Calculated properties

r2SCAN+U predicts that Co1 Ge1 Nb2 O8 (C2/m) has a theoretical band-gap energy of 2.05 eV.
DFT (r2SCAN) gives Al4 Fe1 Mn1 N6 (R3m) a flat-surface solar absorptance of 73 %, a daylight transmittance at a film thickness of 200 nm of 1 %, a plasmonic figure of merit −ε′/ε″ at 555 nm of 0.00 and a R at 555 nm of 26 %.
DFT (r2SCAN) gives the (10-11) surface of Nb7 Zr1 (R-3m) a work function Φ of 3.44 eV.
r2SCAN+rVV10 gives Ag1 K1 Se2 (P4/mbm) a ρ of 4.70 g/cm³, an energy relative to competing phases of 79 meV/atom and an atomisation energy per atom of 2.94 eV per atom.
In experiments on Al1 Sb1 (F-43m), the formation enthalpy is -50.4 kJ/mol. HSE06+D3 predicts that Al1 Sb1 has a formation enthalpy of -0.18 eV per atom.
r2SCAN+U predicts that PbVO3 (P4mm) has a ρ of 7.42 g/cm³ and an energy relative to competing phases of 15 meV/atom.
r2SCAN+rVV10 predicts that Ge7 S3 Tl4 (P-3m1) has a ρ of 6.46 g/cm³, an energy relative to competing phases of 41 meV/atom and an atomisation energy per atom of 3.57 eV per atom.
Boltzmann equation in r2SCAN gives Mo1 N2 (P-6m2) a relative coherence contribution to the lattice thermal conductivity at 300 K (r2SCAN) of 0.00 %, a max-to-min anisotropy ratio of the phonon thermal conductivity at 300 K from r²SCAN BTE calculations of 1.26, a worst-direction phonon thermal conductivity k_ph at 300 K (Boltzmann transport, r2SCAN) of 143.20 W/m·K, a mean relative phonon linewidth at 300 K (r2SCAN) of 0.2 % and a Tr(κ_L)/3 at 300 K from DFT (r2SCAN) and the Boltzmann transport equation of 155.81 W/m·K.
r2SCAN+U gives O6 Sn1 Ti1 Tl4 (P-1) an atomic volume of 17.1 Å3/atom.
Boltzmann equation in PET-OMat, on a structure that the potential relaxed and DFT didn't, with Lu's mass set to 88.9 predicts that B2 Lu1 O6 V1 (R-3) (temperature: 300, grain: 50, mass of: Lu, mass: 88.9) has an average fractional linewidth Γ/ω at T = 300 K from the ML-potential phonon BTE with a fictitious mass for one atomic species of 1.33 %, a proportion of lattice thermal conductivity due to intermode tunnelling at 300 K (Boltzmann transport, ML interatomic potential, modified mass for one element) of 3.50 %, a relative contribution of four-phonon processes to the scattering of heat-carrying modes at 300 K, from the Boltzmann transport equation with a machine-learned potential and one element's atomic mass modified of 4.3 % and a phonon mean free path at 50% cumulative lattice thermal conductivity at 300 K (BTE, machine-learning potential, one element's mass changed) of 41.3 nm.
HSE06+D3 gives MoS2 (P63/mmc) (remark: with a line 76% as strong at 409 cm⁻¹) a dominant Raman peak frequency from the HSE06 hybrid functional of 441 cm^-1.
DFT (r2SCAN) predicts that Mg2Hf2(CN2)3N2 (R-3m) has a magnetic moment per atom of 0.00 μB/atom.
DFT (r2SCAN) predicts that the (010) surface of Pt2 Ta1 (Immm) has a surface energy per unit area of 2.44 J m⁻².
DFT (r2SCAN) gives Fe1 S2 Zn1 (P-4m2) (temperature: 300) (remark: without scattering by spins) a lattice contribution to the thermal conductivity at 300 K, maximized over direction (Boltzmann equation, r2SCAN functional) of 29.19 W/m·K, a direction-averaged phonon thermal conductivity of the isotopically pure crystal at 300 K from the Boltzmann transport equation with r2SCAN of 30.07 W/m·K, a κ_lat along the a axis at 300 K from the phonon Boltzmann equation in r2SCAN of 27.62 W/m·K, a lattice thermal cond. κ_latt ∥ b (T = 300 K, r2SCAN, Boltzmann eq.) of 27.62 W/m·K and a κ_L,c(300 K) from DFT (r2SCAN) + phonon BTE of 29.19 W/m·K.
r2SCAN+U gives Ni1 O3 Rh1 (R-3) a formation enthalpy of -1.05 eV per atom.
DFT (r2SCAN) predicts that Ge3 Si4 Sr1 (P-3m1) has a B_0 of 73 GPa.
r2SCAN+rVV10 gives MgHgSn2As4 (I-4) a formation enthalpy of -0.22 eV per atom.
hybrid DFT (HSE06) predicts that chalcopyrite ZnGeN2 (temperature: 300) has a lattice thermal conductivity (LTC) along the highest-LTC direction, HSE06-BTE, 300 K of 70.62 W/m·K, an average isotopically pure lattice thermal conductivity at 300 K (BTE, HSE06) of 71.78 W/m·K, a four-phonon scattering fraction for heat-carrying phonons at 300 K (BTE, HSE06) of 3.2 %, a phonon mean free path at 50% cumulative lattice thermal conductivity at 300 K (BTE, HSE06) of 310.6 nm, a lattice thermal conductivity κ_a at 300 K (Boltzmann transport, HSE06 hybrid functional) of 62.96 W/m·K and a κ_L along b at 300 K (BTE, HSE06) of 62.96 W/m·K.
DFT (r2SCAN) gives the (01-12) surface of Be2SiO4 (R-3) a surface energy per unit area of 1.43 J m⁻².
DFT (r2SCAN) gives Co1 In1 Li1 Ta1 (F-43m) an atomic volume of 14.2 Å3/atom.
r2SCAN+rVV10 gives Al3 Se4 (P-3m1) a formation enthalpy of -0.82 eV per atom.
r2SCAN+rVV10 predicts that the (011) surface of Cs2CdGeTe4 (Fddd) has a surface energy per unit area of 0.16 J m⁻².
r2SCAN+rVV10 predicts that Ba1 Cu4 Pr3 (P-6m2) has a highest zone-centre vibrational wavenumber excluding the longitudinal-optical (LO) shift of 207 cm^-1, a wavenumber of the softest optical phonon of 19 cm^-1 and a vibrational frequency of barium moving in phase with its own copies of 34 cm^-1.
DFT (r2SCAN) gives MnFeB3 (Cmcm) a magnetic moment per atom of 0.00 μB/atom.